Computed values

When Cu2HgSiTe4 (Aem2) is calculated with PET-OMat-S+D3(BJ) (machine-learned potential), the volume is 27.5 Å³/atom.
When cubic EuOs₄Sb₁₂ (europium osmium antimonide) (No. 204) (uniaxial strain ε = +2% along [111]) is calculated with CHGNet 0.3.0 (machine-learned potential), the volume is 24.7 Å³/atom.
When alpha-LiAlO2 (R-3m) (-0.5% biaxial strain in the (0001) plane) is calculated with WC, the volume is 8.1 Å³/atom. Experiment gives unstrained LiAlO2 (P41212) a volume of 10.52 Å³/atom (diffraction).
We ran PBEsol on rhombohedral intermetallic Ta₂NbCo₉ (No. 160) and found that its volume is 11.5 Å³/atom.
When orthorhombic W₂MoO₉ (tungsten molybdenum oxide) (No. 65) (under biaxial strain of -0.5% in the (001) plane) is calculated with MACE-MPA-0 (machine-learned potential), the volume is 15.5 Å³/atom.
We ran GFN1-xTB (tight binding) on rhombohedral Ge₅Si₃ (No. 160) (uniaxial strain ε = +2.25% along [0001]) and found that its volume is 23.7 Å³/atom.
When hexagonal nitinol (No. 187) is calculated with PET-MAD-S 1.6 (machine-learned potential), the volume is 13.3 Å³/atom. In the lab, TiNi (P21/m) shows a volume of 13.73 Å³/atom (diffraction).
We ran r²SCAN+rVV10 on HfNb4C5 (R-3m) (-1.2% biaxial strain in the (0001) plane) and found that its volume is 11.2 Å³/atom.
When tetragonal Mn₆IrNiN₂ (manganese iridium nickel nitride) (No. 123) (pressurized to 2.5 GPa) is calculated with LDA, the volume is 9.7 Å³/atom.
We ran r2SCAN on monoclinic SrZn₂N₂ (strontium zinc nitride) (No. 10) (uniaxial strain ε = -1.6% along [100]) and found that its volume is 14.8 Å³/atom.
We ran PBE on InGaSb2 (P3m1) and found that its volume is 33.2 Å³/atom.
We ran PBEsol on tetragonal Al₂PBr (No. 123) and found that its volume is 17.7 Å³/atom.